With DFT (PBE), we obtain for Pd6FeMn in Fm-3m an average volume per atom of 15 A^3/atom. With rigid-ion Morse (force field), we obtain for Co2Mn3O5 in R-3m ((11-20) biaxial strain, ε = -0.75%) an average volume per atom of 10 A^3/atom. Calculations on Mo3Ti in Cmmm with r2SCAN meta-GGA yield an average volume per atom of 16 A^3/atom. When unstrained ZnS (10-layer polytype, P63mc) is measured, the volume is 19.76 Å³/atom (diffraction). With Stillinger-Weber (force field), we obtain for 10H-zinc(II) sulfide in P6_3mc (uniaxially strained by -1.5% along [11-20]) an average volume per atom of 20 A^3/atom. As measured, unstrained CuAlO2 (R-3m) has a volume of 10.04 Å³/atom (diffraction). With DFT (PBEsol), we obtain for delafossite copper(I) aluminate in R-3m ((0001) biaxial strain, ε = +0.8%) an average volume per atom of 10 A^3/atom. Calculations on Hg2SSe in Cm with Stillinger-Weber (force field) yield an average volume per atom of 27 A^3/atom. Calculations on SnTiCa2O6 in P4/mmm with rigid-ion Morse (force field) yield an average volume per atom of 12 A^3/atom. Calculations on Al2AgNaS4 in C2/m (at a pressure of 1 GPa) with DFT (PBEsol) yield an average volume per atom of 17 A^3/atom. Calculations on Ga6P5As in C222 with GFN1-xTB (tight binding) yield an average volume per atom of 23 A^3/atom. With DFT-LDA, we obtain for Ge3S2Se in P-3m1 an average volume per atom of 20 A^3/atom. In experiments on unstrained SnTe (Fm-3m), the volume is 31.11 Å³/atom (diffraction). Calculations on rocksalt tin monotelluride in Fm-3m ((001) biaxial strain, ε = -3%) with SevenNet-0 (machine-learned potential) yield an average volume per atom of 31 A^3/atom. Calculations on SnGeSi6O16 in C2 ((010) biaxial strain, ε = -2%) with rigid-ion Morse (force field) yield an average volume per atom of 14 A^3/atom. Experiment gives unstrained SnSe2 (P-3m1) a volume of 25.64 Å³/atom (diffraction). Calculations on 1T-stannic selenide (uniaxially strained by +0.5% along [1-100]) with MACE-MPA-0+D3(BJ) (machine-learned potential) yield an average volume per atom of 26 A^3/atom. Calculations on AlIn3N4 in Pm with PET-OMat-S (machine-learned potential) yield an average volume per atom of 15 A^3/atom. With PET-OMat-S (machine-learned potential), we obtain for Pd3Pt3CoMn in P-4m2 an average volume per atom of 15 A^3/atom. With GFN1-xTB (tight binding), we obtain for SnSi5Ge6 in P3m1 an average volume per atom of 24 A^3/atom.